Computed values

We ran PET-OMat-S (machine-learned potential) on a neutral missing aluminum atom in A15 Nb₃Al (Pm-3n, no. 223) (32-atom cell, Al-rich) and found that its formation energy E_f is 3.58 eV. When a (010) slab of Ga₃PAsSb (Cm, no. 8) (6.2 Å film) is calculated with PET-MAD-S 1.6 (machine-learned potential), the E_surf is 0.68 J/m^2. We ran DFT-r2SCAN on LaIr₃B₂ (P6/mmm, no. 191) and found that its cell parameter a is 5.574 Å and its length of lattice vector c is 3.108 Å. In the lab, LaIr3B2 (P6/mmm) shows a = 5.546, c = 3.115 Å (300 K, powder XRD). When a chlorine atom occupying a selenium lattice site in ZnAlInSe₄ (I-4, no. 82) (1 in 20) is calculated with B3LYP, the theoretical largest spacing between adjacent energy levels near the Fermi level is 1.296 eV, the theoretical highest occupied to lowest unoccupied eigenvalue gap is 1.144 eV, the total magnetization of the cell is 1 μB and the maximum local spin moment is 0.250 μB.